DFT-LDA predicts that an atomically thin sheet of Sc$_2$SeTe$_2$ has a computed bandgap energy of 0.5 eV.
PET-OMAD-S (machine-learned potential) predicts that Cd2SeTe (space group R3m) has a volume per atom of 31 Å³ per atom.
DFT (PBEsol) predicts that an atomically thin sheet of InTe (biaxial in-plane strain ε = +0.5%) has a directional harmonic mean hole mass ⟨1/m$_h$*⟩⁻¹ of 3.765 m_e, an E$_{strained}$ − E$_{unstrained}$ of 0.114 meV atom⁻¹ and an average in-plane stress (tensile positive) of 0.288 N/m.
DFT (PBE) predicts that CdHgS$_3$Zn (space group P3m1) (remark: without LO-TO splitting) has a highest optical phonon frequency at Γ of 306 cm-1.
DFT (PBEsol) gives BaNb$_2$O$_6$Sr (space group P4/mmm) (ε$_{biax}$ = -0.75% in the (001) plane) (remark: doubtful) an E$_{strained}$ − E$_{unstrained}$ of 1.928 meV atom⁻¹.
PET-OMat-S (machine-learned potential) predicts that Pt6STe5 (space group Cm) (+5.4% shear strain between [100] and [010]) has an E$_{strained}$ − E$_{unstrained}$ of 6.715 meV atom⁻¹ and a shearing stress of 1.744 GPa.
PET-MAD-S 1.6 (machine-learned potential) gives Sc2Sb2SeTe5 (space group Pm) a bulk modulus K of 28 GPa.
DFT (PBEsol) gives N$_6$NbTa$_5$ (space group P$\bar{6}$) an electronic density of states near the Fermi level (within about 0.4 eV) of 0.107 states/eV per atom.
revPBE gives GeO$_4$Si (space group Cmmm) (remark: doubtful: it includes the strain energy of another functional's geometry) a ΔH$_f$ of -1.9 eV/atom.
DFT (PBE) predicts that AgCl$_6$Cs$_2$Ga (space group P$\bar{3}$m1) has a volume per atom of 32 Å³ per atom.
DFT (PBE) predicts that AsBeLi (space group P4/nmm) has a lattice parameter a of 3.748 Å, a cell length c of 6.199 Å, a D$_{calc}$ of 3.466 g/cc, an average distance from each atom to its closest neighbor of 2.444 Å, a shortest center-to-vertex distance in the Li coordination polyhedron of 2.664 Å and a longest Li bond length in the first coordination shell of 2.848 Å. Experimentally, AsBeLi (P4/nmm) has a = 3.749, c = 6.219 Å (X-ray diffraction) and a density of 3.41 g/cm³ (ZrSiS type, single crystal).
PET-OMat-S+D3(BJ) (machine-learned potential) gives HfO$_2$ (space group P4$_2$/nmc) a VRH shear modulus G of 71.77 GPa, an aggregate Young's modulus Y (VRH) of 190.8 GPa, a C11 of 380.7 GPa, a C12 of 228.7 GPa, a C13 of 57.38 GPa and a C33 of 296.9 GPa. In the lab, HfO2 (P21/c) shows a shear modulus of 109.2 GPa (powder, sonic resonance at room temperature). In the lab, HfO2 (phase not stated) shows a Young's modulus of 220 GPa.
PBE+D3 gives orthorhombic perovskite F$_3$MgNa (uniaxially strained by +4.5% along [100]) an E$_{strained}$ − E$_{unstrained}$ of 8.036 meV atom⁻¹ and a uniaxial stress σ (positive in tension) of 4.820 GPa.
HSE06 hybrid DFT gives CuAu-ordered AlGaAs2 (space group P-4m2) (+1.5% biaxial strain in the (110) plane) a computed minimum vertical band gap of 1.491 eV.
r²SCAN0 predicts that AlGa$_2$O$_6$Sc (space group R3) has a computed minimum vertical band gap of 7.080 eV.
DFT (PBE) predicts that AsBiF$_{12}$Li$_2$ (space group P$\bar{1}$) (uniaxially strained by -0.5% along [001]) has a lattice parameter a of 5.275 Å, a b of 5.500 Å, a cell length c of 9.112 Å, a D$_{calc}$ of 3.951 g/cc, an average distance from each atom to its closest neighbor of 1.915 Å and a shortest center-to-vertex distance in the Li coordination polyhedron of 2.010 Å.
Tersoff (force field) gives GeSi$_3$ (space group Pmm2) a volume per atom of 21 Å³ per atom.
DFT (PBE) predicts that Ba$_2$O$_6$SnZr (space group P4/mmm) has a volume per atom of 15 Å³ per atom.
DFT (PBE) predicts that α-quartz O$_2$Si has a computed bandgap energy of 5.7 eV. Experimentally, O2Si (P3221) has a band gap of 9.0 eV (quartz, approximate).
r2SCAN meta-GGA gives FeSi (space group P6$_3$/mmc) (wurtzite starting geometry) (remark: doubtful: it includes the strain energy of another functional's geometry) an E − E(P213) of 549.1 meV atom⁻¹.
DFT-LDA predicts that N$_2$NbTa (space group Cm) (remark: doubtful: it includes the strain energy of another functional's geometry) has a ΔH$_f$ of -1.6 eV/atom.
PBE+U gives Fe$_2$HgN$_2$O$_8$ (space group Fddd) a volume per atom of 11 Å³ per atom.
DFT-LDA gives K4Cl3Br (space group Pmmm) a longest K bond length in the first coordination shell of 3.755 Å.
DFT (PBE) gives an atomically thin sheet of C (biaxial in-plane strain ε = +1%) a computed bandgap energy of 0.0 eV.
DFT (PBEsol) predicts that perovskite NO$_2$SrTa (space group I4/mcm) (ε$_{biax}$ = +1.2% in the (001) plane) has a conduction-band effective mass of 0.44 m_e.
PBE+D3(BJ) predicts that In$_2$Sb$_2$Se$_3$Te$_3$ (space group Cm) (in the unit cell of Bi$_2$Sb$_2$Se$_3$Te$_3$) has an average distance from each atom to its closest neighbor of 2.859 Å and an average distance from the In site to its 6 nearest neighbors of 2.973 Å.
MACE-MPA-0 (machine-learned potential) gives Ge$_2$O$_8$SiSn (space group Cmmm) (remark: without LO-TO splitting) a highest optical phonon frequency at Γ of 817 cm-1.
rev-vdW-DF2 predicts that Br$_4$Cr$_4$OS$_3$ (space group Pmm2) has a magnetic moment of 1.0 μB/atom.
DFT-LDA predicts that AlInPSb (space group Pmm2) (uniaxially strained by -3% along [001]) (remark: without LO-TO splitting) has a highest optical phonon frequency at Γ of 376 cm-1.
WC predicts that NbO$_6$Sr$_2$Zr (space group P4/mmm) has an electronic density of states near the Fermi level (within about 0.2 eV) of 0.252 states/eV per atom.
DFT (PBEsol) gives BrCs$_3$I$_2$ (space group P4/mmm) a ΔH$_f$ of -1.8 eV/atom.
r2SCAN meta-GGA predicts that 4H-CSi has a mean high-frequency relative permittivity of 6.621. As measured, it has an electronic permittivity of 6.78 (4H, along c).